First-principles data

Task: estimate the PBEsol result for B2 RhY [Pm-3m].
Answer: electronic DOS in a window of about ±0.2 eV centered on the Fermi energy 0.525 states/eV per atom, mean magnitude of the group velocity on the Fermi surface 4.881 10⁵ m/s, Voigt–Reuss–Hill shear modulus 37.92 GPa, Hill-averaged Young's modulus 103.0 GPa, C11 166.7 GPa and C12 98.80 GPa

Task: estimate the LDA result for YAuPb [F-43m].
Answer: theoretical E_gap 0.0 eV

Q: What does PBEsol give for cristobalite-type BAsO4 (under biaxial strain of +1.5% in the (001) plane)?
A: The K0 is 50 GPa.
Experiment gives BAsO4 (I-4) a bulk modulus of 49 GPa (powder, high-pressure X-ray diffraction).

Q: What does rigid-ion Morse (force field) give for rutile GeO2 [No. 136] (under biaxial strain of +0.75% in the (001) plane)?
A: The average volume per atom is 10 Å³/atom.
When unstrained GeO2 (P42/mnm) is measured, the volume is 9.22 Å³/atom (diffraction).

Task: estimate the PBEsol result for Al [No. 225].
Answer: K0 83 GPa
In experiments on Al (Fm-3m), the bulk modulus is 72.2 GPa (fcc, 298 K).

Q: What does PET-MAD-S 1.6 (machine-learned potential) give for Ti4CN2 [I4/mmm]?
A: The K0 is 203 GPa.

Q: What does r2SCAN give for ScAlAs2 [No. 115] (remark: without LO-TO splitting)?
A: The maximum zone-center phonon frequency (no LO-TO splitting) is 341 cm^-1.

Task: estimate the PBEsol result for antifluorite Na2O.
Answer: D_calc 2.455 g/cm³, average nearest-neighbour interatomic distance 2.388 Å, a-axis length 5.515 Å and average Na-site bond length (4 nearest neighbors) 2.388 Å
In experiments on it, the density is 2.39 g/cm³ (fluorite, X-ray) and a = 5.55 Å (295 K).